Calculated properties

| crystal | symmetry | case | theory | remark | result | experiment |
|---|---|---|---|---|---|---|
| antiperovskite Ca3BiN(210) | - | - | r2SCAN+rVV10 | - | surface energy σ 1.20 J m⁻² | - |
| LiLaAgTe4 | P4/nmm | - | r2SCAN+rVV10 | - | net magnetic moment μ 0.00 Bohr magnetons per atom | - |
| tetragonal SrCu2As2 | I4/mmm, no. 139 | - | DFT (r2SCAN) | - | calculated bandgap energy 0.00 eV | band gap 0 eV (a metal, no gap) |
| monoclinic NbO2 | P21/c, no. 14 | - | DFT (r2SCAN) | - | high-frequency dielectric constant ε_∞ (r2SCAN) 10.69 | NbO2 (low-temperature tetragonal, I41/a): electronic permittivity 7.4 (along c, 298 K, IR reflectance oscillator fit) |
| cubic Au7Hg(331) | Fm-3m, no. 225 | - | r2SCAN+rVV10 | - | surface energy σ 1.19 J m⁻² | - |
| rhombohedral PrInTe2 | R-3m, no. 166 | start: HSE06 | G₀W₀@HSE06 | 4f levels left out | lowest direct HSE06+G0W0 bandgap 1.71 eV; minimum direct gap minus fundamental gap (G0W0 on HSE06) 1.07 eV | - |
| V6IrGa | Pm-3 | (110) surface | DFT (r2SCAN) | - | work function 4.09 eV | - |
| monoclinic Cu2ZnGeTeS3(010) | Cm, no. 8 | - | r2SCAN+rVV10 | - | surface energy σ 0.67 J m⁻² | - |
| cupromolybdite (Cu3Mo2O9) | - | - | r2SCAN+U | - | ρ 4.50 g/cm³; ΔE vs. competing phases 9 meV per atom | - |
| hexagonal V5Ge3B | P63/mcm, no. 193 | - | DFT (r2SCAN) | - | highest magnetic moment on any atom 0.69 Bohr magnetons; saturation magnetic polarisation J_s 0.00 T; magnitude of the spin polarisation P at the Fermi energy 0.00 %; energy advantage of parallel spin alignment over the best alternative arrangement -4 meV per magnetic atom | - |
| FeNb4S8 | P63/mmc | (0001) surface | DFT (r2SCAN) | on (0001), next to Fe | DFT-r2SCAN reaction barrier for CO2 dissociation starting from the free molecule and clean surface 1.089 eV; r2SCAN CO2* dissociation barrier 1.62 eV; r2SCAN transition-state energy for CO2 dissociation 1.09 eV; final-state energy for CO2 dissociation onto adjacent sites (r2SCAN) 0.80 eV | - |
| triclinic Rb-feldspar (RbAlSi3O8) | - | - | r2SCAN+rVV10 | - | formation enthalpy -3.08 eV per atom | - |
| In2SeS5 | P1 | - | r2SCAN+rVV10, without spin-orbit coupling, averaged at 300 K, over all directions | - | average effective mass of holes 2.60 m₀ | - |
| cubic LuRu(310) | Pm-3m, no. 221 | - | DFT (r2SCAN) | - | work function 3.51 eV | - |
| Tl3HoSe3 | P21/m | - | r2SCAN+rVV10 | 4f levels left out | calculated bandgap energy 0.96 eV | - |
| cubic MgCu4In(110) | F-43m, no. 216 | - | DFT (r2SCAN) | - | surface energy σ 1.39 J m⁻² | - |
| L10 CuAu(110) | - | - | r2SCAN+rVV10 | - | surface energy σ 1.61 J m⁻² | - |
| tetragonal MgNb2Ru3 | P4/mmm, no. 123 | - | DFT (r2SCAN) | - | bulk modulus B_0 179 GPa | - |
| orthorhombic Cr3N | C2221, no. 20 | - | DFT (r2SCAN) | - | net magnetic moment μ 0.00 Bohr magnetons per atom | - |
| cubic RuCuGa2 | Fm-3m, no. 225 | - | DFT (r2SCAN) | - | bulk modulus B_0 174 GPa | - |
| tetragonal Ba3ZnON2(110) | P4/mmm, no. 123 | - | r2SCAN+rVV10 | - | valence band maximum below the vacuum level 2.41 eV | - |
| tetragonal MgZnS2 | I-42d, no. 122 | - | r2SCAN+rVV10 | - | net magnetic moment μ 0.00 Bohr magnetons per atom | - |
| BeGeAs2 | I-42d | (110) surface | the study of adsorption in HSE06 (starting from r2SCAN's structures) | - | sulfur adsorption energy calculated with the HSE06 hybrid functional -0.15 eV | - |
| orthorhombic AlAsSe3 | Cmc21, no. 36 | - | an optimally tuned hybrid with spin-orbit coupling | - | calculated bandgap energy 1.70 eV | - |